Computed values

TaNbIr2 (P4/mmm) by PBEsol → volume 15.6 Å³ per atom
HgZnSe2 (P3m1) by WC → volume 25.6 Å³ per atom
Pb3ZrTi2O9 (Cmmm), P = 4 GPa by r2SCAN → volume 12.7 Å³ per atom
thortveitite-type Mg2As2O7 (C2/m), +1.6% strain applied along the [100] axis by PBEsol → volume 12.0 Å³ per atom [experiment: unstrained Mg2As2O7 (C2/m): volume 11.77 Å³/atom (diffraction)]
CdHgTe2 (P3m1), P = 2 GPa by LDA → volume 32.1 Å³ per atom
HfSnSSe3 (P3m1) by PBE+D3(BJ) → volume 24.1 Å³ per atom
ZrNbCrN3 (Imm2), biaxially strained by -1.5% in the (001) plane by PET-OMat-S (machine-learned potential) → volume 10.6 Å³ per atom
rutile (TiO2) by PBEsol → volume 10.4 Å³ per atom [experiment: volume 10.38 Å³/atom (diffraction)]